Calculated properties

## Zr2C (P-3m1), neutral Zr vacancy, 27-atom cell, C-rich
r²SCAN results
formation energy: 3.6 eV

## AgCu2O4 (C2/c), Zn substituting for Cu, 1 in 8
GGA-PBEsol results
density of states within about 0.4 eV of the Fermi level: 0.400 states/eV per atom

## Sr2AgZn (Amm2), (010) surface, 9.1 Å film
GGA-PBEsol results
surface energy: 0.6 J/m²

## PtAu2Cu4 (I4/mmm), Al substituting for Pt, 1 in 4
r²SCAN results
density of states within about 0.4 eV of the Fermi level: 0.316 states/eV per atom

## (010)-oriented Na2US3 surface (C2/m), 17.8 Å slab
r²SCAN results
ionization energy: 4.0 eV

## As2Te3, sheet
optPBE-vdW results
ionization energy: 5.1 eV

## Ca2GaSi (Amm2), (010) surface, 13.2 Å film
MS-B86bl results
density of states within about 0.2 eV of the Fermi level: 0.419 states/eV per atom

## Ti8Si (I4/mmm), (100) surface, 4.3 Å film
r²SCAN results
density of states within about 0.2 eV of the Fermi level: 1.210 states/eV per atom

## (100)-oriented SrTiO3 surface (P21/m), 5.4 Å slab
GGA-PBEsol results
ionization energy: 5.1 eV
expt.: SrTiO3 (cubic perovskite, Pm-3m): ionisation energy = 7.5 eV ((001) face, photoelectron spectroscopy)

## TlGaF6 (R-3), substitutional Zn on the Ga site, 1 of 4 replaced
mBEEF results
net spin moment of the cell: 1 μB
largest spin moment on one atom: 0.217 μB

## RhPt2B (Pmmn), (100) surface, 4.2 Å film
HSE12s results
calculated band gap: 0.0 eV

## NbSeSI2 (P-1), sheet, 1 layer
r²SCAN+rVV10 results
calculated smallest direct gap: 1.782 eV

## Mg4Zn3O7 (I4/mmm), Ag substituting for Zn (site 2 of 2), 6.67% Ag
HSE06 results
remark: doubtful: a hybrid seldom loses a moment, so this one has probably kept a false state from its start
calculated widest gap near the Fermi level: 2.396 eV
calculated gap between filled and empty levels: 0.000 eV
net spin moment of the cell: 0.000 μB
largest spin moment on one atom: 0.000 μB

## (010)-oriented Ba2N2At surface (C2/c), 4.4 Å slab
PET-MAD-S 1.6 (machine-learned potential) results
surface energy: 0.4 J/m²

## CsRhSe2 (P-3m1)
vdW-DF2 results
formation energy: -0.7 eV per atom

## Sr2RuCo3Ge4 (C222), substitutional Ir on the Co site (site 2 of 3), 1 of 9 replaced
GGA-PBEsol results
remark: doubtful: it relaxed to a cell whose proportions differ from the given one's by over 8%
substitution energy: -0.5 eV

## (100)-oriented ordered InP0.5Sb0.5 surface (C2), 17.5 Å slab
LDA results
ionization energy: 4.9 eV

## half-Heusler HoAuPb
HSE12s results
calculated band gap: 0.0 eV

## Cu6ZnGa (P-6m2), substitutional Pd on the Cu site (site 1 of 2), 1 of 18 replaced
r²SCAN+SOC results
density of states within about 0.4 eV of the Fermi level: 0.274 states/eV per atom

## CdI2-type CaI2, sheet, 4 ML
HSE12 results
ionization energy: 7.5 eV

## NaRaAgAs2 (F222)
GGA-PBEsol results
density of states within about 0.4 eV of the Fermi level: 0.271 states/eV per atom
shear modulus (Hill average): 26.80 GPa
Young's modulus (Hill average): 67.55 GPa
Poisson's ratio (Hill average): 0.260
longitudinal speed of sound in a polycrystal: 3.484 km/s
transverse speed of sound in a polycrystal: 1.984 km/s

## BaMgAl3 (I-4m2)
HSE06 results
density of states within about 0.4 eV of the Fermi level: 0.291 states/eV per atom

## La3CSb (Pm-3m)
r²SCAN results
lattice constant a: 5.188 Å
density: 6.546 g/cm³
mean distance to the nearest neighbour: 2.809 Å
mean distance from Sb to its 12 nearest neighbours: 3.669 Å

## Ba4As2S (Fd-3m)
r²SCAN+D3(BJ) results
electron effective mass: 0.43 electron masses